r2SCAN+D3(BJ) run on TiPt3Se8 (C2/m), +2.4% biaxial strain in the (100) plane finished: calculated band gap = 0.00 eV
PBE+U run on AgCrS2 (R3m), +2% (0001) biaxial strain finished: volume = 19.6 Å³/atom; vs experiment: unstrained AgCrS2 (R3m): volume 17.93 Å³/atom (4 K, diffraction)
AM05 run on MoN (P6_3/mmc) finished: volume = 9.8 Å³/atom; vs experiment: MoN (P63mc): volume 10.01 Å³/atom (diffraction)
PET-OMat-S (machine-learned potential) run on Sn2Si3 (C2/m) finished: energy of formation = 0.12 eV/atom
PBE run on Pb2HfTiO6 (P4/mmm) finished: volume = 13.4 Å³/atom
SevenNet-0 (machine-learned potential) run on CdMg4S5 (R3m) finished: shear modulus (Hill average) = 20.66 GPa, Young's modulus (Hill average) = 54.91 GPa, elastic constant C11 = 87.36 GPa, elastic constant C12 = 39.14 GPa, elastic constant C13 = 34.09 GPa, elastic constant C33 = 91.98 GPa
PBE+D3(BJ) run on Sb2STe2 (R3m), +0.5% (0001) biaxial strain finished: energy relative to the unstrained cell = 0.342 meV/atom, mean in-plane stress, positive in tension = 0.397 GPa
SevenNet-l3i5 (machine-learned potential) run on Cs4RuPtF12 (P-3m1) (remark: without LO-TO splitting) finished: top optical phonon = 536 cm-1
PBEsol run on InP, +2% strain along [111], no Poisson relaxation finished: mean electron mass = 0.04 m_e; vs experiment: unstrained InP (F-43m): electron mass 0.077 m_e (at Γ)
LDA run on hexagonal-diamond Ge (P6_3/mmc) (remark: doubtful) finished: elastic Debye temperature = 359.6 K; vs experiment: Ge (phase not stated): Debye temperature 374 K (listed as high-temperature value)
WC run on 3C-SiC (F-43m), uniaxial strain ∥ [001]: +2.4% finished: mean electron mass = 0.29 m_e; vs experiment: unstrained SiC (3C, F-43m): electron mass 0.32 m_e (conductivity)
MS2 run on delta-VN (remark: doubtful: it includes the strain energy of another functional's geometry) finished: energy of formation = -0.99 eV/atom; vs experiment: formation enthalpy -217 kJ/mol (cubic)
PBE run on TiMo (Cmmm), +1% uniaxial strain along [010] finished: lowest optical phonon at the zone centre (negative if imaginary) = 165.7 cm⁻¹
rSCAN run on TiSi2O6 (C222) finished: volume = 15.6 Å³/atom
r2SCAN run on Sc5Al3N8 (P-6m2), P-6m2 ordered phase, 25% dissimilar pairs (remark: doubtful) finished: energy relative to the P-6m2 order with 75% unlike pairs = -50.96 meV/atom
LDA run on α-Si3N4, +0.8% (0001) biaxial strain finished: strain normal to the (0001) plane = -0.461 %
PBE run on LiFeP2O7 (P2_1), -3% strain along [001], no Poisson relaxation (remark: not the ground state; doubtful) finished: hole mass (harmonic mean over directions) = 1.666 m_e
MACE-MPA-0 (machine-learned potential) run on Al3SbAs2 (P3m1), -4.5% biaxial strain in the (0001) plane, other dimensions held finished: energy relative to the unstrained cell = 57.46 meV/atom, mean in-plane stress, positive in tension = -8.955 GPa
PBEsol run on Bi2PbHfO6 (Pmm2) finished: hole mass (harmonic mean over directions) = 1.093 m_e
MEAM (force field) run on MnFeCo3Ni3 (P-4m2), +1% (001) biaxial strain finished: energy relative to the unstrained cell = 1.685 meV/atom, mean in-plane stress, positive in tension = 2.347 GPa
PBEsol run on In4Al2As3Sb3 (P3m1), uniaxial strain ∥ [11-20]: +0.8% finished: lattice constant a = 4.374 Å, lattice constant c = 21.38 Å, density = 5.141 g/cm³, mean distance to the nearest neighbour = 2.630 Å, shortest distance from Sb to its first shell of neighbours = 2.663 Å, longest distance from Sb to its first shell of neighbours = 2.834 Å
PBE+D3(BJ) run on TiZr2TaSe8 (C2/m) (remark: doubtful: the average over energy may be far from the value at the Fermi level itself, and can even change the other way) finished: density of states within about 0.4 eV of the Fermi level = 0.354 states/eV per atom
PET-OMAD-S (machine-learned potential) run on hexagonal close-packed K (remark: without LO-TO splitting) finished: top optical phonon = 80 cm-1
r2SCAN run on BaSi6N8 (Imm2), +1.8% shear strain between [001] and [010] finished: mean distance to the nearest neighbour = 1.783 Å, shortest distance from Si to its first shell of neighbours = 1.667 Å, longest distance from Si to its first shell of neighbours = 1.766 Å